Calculated properties

Task: estimate the r2SCAN result for a neutral phosphorus-site vacancy (next to 7 Mg) in Mg5CaP4 in P-3m1, #164 (40-atom supercell, elemental reference states).
Answer: E_f 3.69 eV

Q: What does optB88-vdW give for the (001) facet of Y4LaP5 in Immm, #71 (film thickness 10.0 Å)?
A: The electron work function is 3.54 eV.

Q: What does rev-vdW-DF2+SOC give for Cu2UP2 in P-3m1, #164?
A: The N(E) within ~0.2 eV of E_F is 0.888 states/eV per atom, the maximum local spin moment is 1.692 μB and the maximum magnitude of the site-projected orbital moment is 1.954 μB.
As measured, it has an ordered moment of 2 μB (for U).

Task: estimate the HSE06 result for calcium replacing tantalum in trirutile-type Ta2NiO6 (1/8 substitution) (remark: doubtful: it includes the strain energy of another functional's geometry).
Answer: substitutional energy 8.10 eV

Task: estimate the r2SCAN+SOC result for silicon replacing indium in In2Pt in Fm-3m, #225 (1/16 substitution).
Answer: substitutional energy 0.55 eV

Q: What does HSE06 give for the (110) facet of ordered Cd0.5Hg0.5Te in I-42d, #122 (film thickness 6.9 Å)?
A: The EA is 3.74 eV.

Task: estimate the r2SCAN+D3(BJ) result for a 2D sheet of VZr3Se8 in R-3m, #166 (thickness 1 layer).
Answer: N(E) within ~0.2 eV of E_F 0.308 states/eV per atom, degree of spin polarisation around E_F 74.87 % and maximum local spin moment 1.496 μB

Task: estimate the r2SCAN result for the (10-10) facet of YMg5 in R32, #155 (film thickness 9.6 Å).
Answer: calculated VBM–CBM gap 0.00 eV

Q: What does optB88-vdW give for In substituting for Si in Co2ZrSi2 in I4/mmm (1 in 10)?
A: The N(E) within ~0.4 eV of E_F is 0.624 states/eV per atom.

Task: estimate the r2SCAN result for a neutral rhodium-site vacancy in Rh3Y2Si in P6_3/mmc, #194 (36-atom supercell, elemental reference states).
Answer: E_f 2.57 eV

Q: What does r2SCAN give for the (11-20) facet of Ga5Ba in P6/mmm, #191 (film thickness 9.1 Å)?
A: The average nearest-neighbor distance is 2.791 Å, the slab thickness between the outermost nuclei is 6.881 Å and the minimum distance between any two atoms is 2.567 Å.

Task: estimate the HSE06 result for the (001) facet of Co2IrCr in Cmcm, #63 (film thickness 4.0 Å) (remark: doubtful).
Answer: electron work function 4.68 eV

Task: estimate the HSE12s result for the (110) surface of MoCu5 in P4/mmm (3.6 Å film) (remark: doubtful: it includes the strain energy of another functional's geometry).
Answer: specific surface energy 1.51 J m-2

Task: estimate the r2SCAN result for a neutral Pd vacancy (site 5 of 5) in MnPd14Ga in P4/mmm (32-atom cell).
Answer: average displacement of first-nearest-neighbor atoms away from the defect site -0.049 Å and displacement d_max of the most displaced host atom 0.115 Å

Task: estimate the HSE12s result for a 2D sheet of AsP3 (remark: doubtful).
Answer: IP 6.35 eV

Q: What does HSEsol+SOC give for a 2D sheet of TaHf2S3Se3 in R3, #146 (2L) (remark: doubtful)?
A: The electron work function is 5.01 eV.

Task: estimate the r2SCAN result for Y substituting for Ba in NaBa3RuO6 in R-3c (1 in 12) (remark: not the ground state).
Answer: total spin magnetic moment of the cell 11 μB and maximum local spin moment 1.662 μB

Task: estimate the r2SCAN result for the (001) facet of MoNbSi in Pnma, #62 (film thickness 16.1 Å).
Answer: specific surface energy 2.54 J m-2

Task: estimate the HSE12s result for Ni5S8 in C2/m, #12.
Answer: calculated VBM–CBM gap 0.00 eV

Q: What does PBEsol give for a neutral gallium-site vacancy (site 1 of 3) in ordered In0.375Ga0.375Al0.25Sb in Cm, #8 (48-atom supercell, elemental reference states) (remark: doubtful)?
A: The E_f is 1.66 eV.

Q: What does r2SCAN give for a neutral nitrogen-site vacancy (site 1 of 2) in Ga4N3P in I-42m, #121 (32-atom supercell)?
A: The average displacement of first-nearest-neighbor atoms away from the defect site is -0.019 Å and the displacement d_max of the most displaced host atom is 0.077 Å.

Task: estimate the optB86b-vdW result for a sheet of TaSn3S6Se2 in Pm (1 layer).
Answer: N(E) within ~0.2 eV of E_F 0.149 states/eV per atom

Task: estimate the LDA result for cadmium replacing magnesium (site 2 of 2) in Sc9Mg3O2 in P-3m1, #164 (1/6 substitution).
Answer: N(E) within ~0.4 eV of E_F 0.973 states/eV per atom

Q: What does r2SCAN+SOC give for the (101) facet of L10 CuAu in P4/mmm, #123 (film thickness 11.1 Å) (remark: doubtful)?
A: The electron work function is 5.00 eV.